Simulation summary

compound & space group & case & method & remark & result & measured \\
\hline
Pb3GeSn2 & P3m1 & - & DFT (PBE) & - & volume 37.6 Å³/atom & - \\
MnP-type NiSi & Pnma & -1.5% biaxial strain in the (100) plane & r2SCAN meta-GGA & - & density of states within about 0.2 eV of the Fermi level 0.270 states/eV per atom & - \\
lanthanum lutetium scandium oxide (La4LuSc3O12) & P-1 & uniaxial [001] strain of +2%, laterally clamped & DFT (PBEsol) & doubtful & hole mass (harmonic mean over directions) 1.089 m_e & - \\
In2SeS & P3m1 & - & PBE+D3(BJ) & - & energy of formation -0.53 eV/atom & - \\
indium monoantimonide (InSb) & Pmmn & uniaxial strain ε = -2% along [010] & rSCAN & - & calculated band gap 0.00 eV & unstrained InSb (F-43m): band gap = 0.16 eV \\
L12 GaFe3 & - & ferromagnetic & r2SCAN meta-GGA & - & density of states within about 0.4 eV of the Fermi level 0.456 states/eV per atom; spin polarisation near the Fermi level -41.80 %; largest spin moment on one atom 2.586 μB & GaFe3 (Fm-3m): ordered moment = 2.5 μB (for Fe) \\
ordered Ga0.25Al0.75N & P-43m & shear strain of +1.8% between the [001] and [110] directions & DFT (PBEsol) & - & calculated band gap 3.23 eV & Ga0.25Al0.75N (alloy, wurtzite, P63mc): band gap = 5.25 eV (film, 300 K, deep-UV photoluminescence) \\
LaSO & Cmce & uniaxial strain ε = -0.75% along [100] & r2SCAN0 & - & calculated band gap 3.43 eV & LaSO (Cmce): optical gap = 2.56 eV (the onset of absorption within the sulphur pairs, at an unstated temperature, by diffuse reflectance, on a powder) \\
HfReS2Te2 & Imm2 & - & PET-MAD-S 1.6 (machine-learned potential) & - & bulk modulus 46 GPa & - \\
chalcopyrite cadmium germanium diarsenide & I-42d & - & rev-vdW-DF2 & - & volume 25.9 Å³/atom & - \\
WSi3O8 & Cmmm & - & DFT (PBEsol) & - & energy of formation -2.39 eV/atom & - \\
L11 CoPt & R-3m & - & DFT (PBE) & - & net moment 1.05 μB/atom & CoPt (P4/mmm): saturation moment per atom = 1.2 μB (magnetization) \\
yttrium scandium gallium oxide (YScGa2O6) & P21/c & (001) biaxial strain, ε = -2% & DFT-LDA & - & mean electron mass 0.40 m_e & - \\
BiSc2SbSe4Te2 & - & two-dimensional crystal, under an in-plane biaxial strain of -2% & HSE06 hybrid DFT & doubtful & electron affinity 3.02 eV & - \\
Se & P3121 & +1% biaxial strain in the (0001) plane & GLLB-SC & - & calculated smallest direct gap 1.108 eV & unstrained Se (P3221): smallest direct gap = 1.95 eV (at an unstated temperature) \\
molybdenum(IV) selenide (MoSe2) & - & two-dimensional crystal, fixed MoS2 cell & DFT-LDA & - & electron affinity 4.07 eV & - \\